DFT results

* tetragonal Rh2BaSb2 (I4/mmm): r²SCAN incompressibility 65 GPa
* monoclinic MgTaO4H (Pm): r²SCAN incompressibility 132 GPa
* hexagonal Al3Zr2C4 (P63/mmc): r²SCAN incompressibility 201 GPa [observed: Al3Zr2C4 (P63mc): bulk modulus = 195 GPa (ceramic)]
* trigonal TlC8F (P3): r2SCAN+rVV10 incompressibility 108 GPa
* cubic lanthanum trialuminide (LaAl3) (Pm-3m): r²SCAN incompressibility 66 GPa [observed: LaAl3 (P63/mmc): bulk modulus = 63 GPa (high-pressure equation of state)]
* cubic InAgPdZr (F-43m): r²SCAN incompressibility 134 GPa
* hexagonal PdIr2B3 (P63/mmc): r²SCAN incompressibility 251 GPa
* cubic ScCdRbF6 (F-43m): r²SCAN incompressibility 75 GPa